We ran r2SCAN meta-GGA on the (001) facet of AgPbAsS3 (P21/c) (t_film = 3.6 Å) and found that its conduction band minimum below the vacuum level is 3.54 eV. We ran GAM on Ti4TaRu5 (P4/mmm) (remark: doubtful) and found that its near-Fermi-level density of states (DOS, window half-width ≈ 0.2 eV) is 0.419 states/eV per atom. When Sc_{Ru} in layered perovskite Sr2RuO4 (site fraction 1/5) is calculated with DFT (PBEsol), the near-Fermi-level density of states (DOS, window half-width ≈ 0.4 eV) is 0.416 states/eV per atom. When Fe_{Mn} (site 2 of 4) in Nb3WMn8 (P3m1) (site fraction 1/24) is calculated with r2SCAN meta-GGA (remark: doubtful: the cells may differ in a second way, such as a distortion that only some of them made, so their differences needn't come from the stated change), the substitution energy is -4.37 eV. We ran DFT-LDA on InGeTe3 (R-3) and found that its effective mass of electrons is 0.08 m0. We ran TM on a thin (100)-oriented layer of SrScIn (approximately 7 Å thick, indexed in the unit cell of the ordered structure) and found that its near-Fermi-level density of states (DOS, window half-width ≈ 0.2 eV) is 1.066 states/eV per atom. When Ca2Ir2GaSi (P4mm) is calculated with DFT (PBEsol), the near-Fermi-level density of states (DOS, window half-width ≈ 0.4 eV) is 0.423 states/eV per atom. We ran optB88-vdW on Ca5Ag2Cd (Fmmm) and found that its near-Fermi-level density of states (DOS, window half-width ≈ 0.4 eV) is 0.730 states/eV per atom. We ran DFT (PBEsol) on Mo_{Cu} in CuBS2 (I-42d) (site fraction 1/10) and found that its calculated maximum bandgap in the neighbourhood of the Fermi energy is 0.488 eV and its calculated energy separation between the highest filled and lowest empty states is 0.000 eV. Experimentally, CuBS2 (I-42d) has an optical gap of 3.61 eV (at an unstated temperature, by diffuse reflectance, on a powder). When the (100) facet of AgGaO2 (Pna21) (t_film = 5.5 Å) is calculated with SevenNet-0 (machine-learned potential), the E_surf is 0.66 J/m². We ran PBEsol+D3(BJ)-ATM on ScLaSe3 (P21/m) (remark: doubtful: it includes the strain energy of another functional's geometry) and found that its formation energy per atom is -1.76 eV per atom. When a (100) film of CoCu2Al4 (about 12 Å thick (on the ordered crystal's own axes), with Sn for the outermost Al) is calculated with DFT (PBEsol), the vacuum work function is 4.16 eV.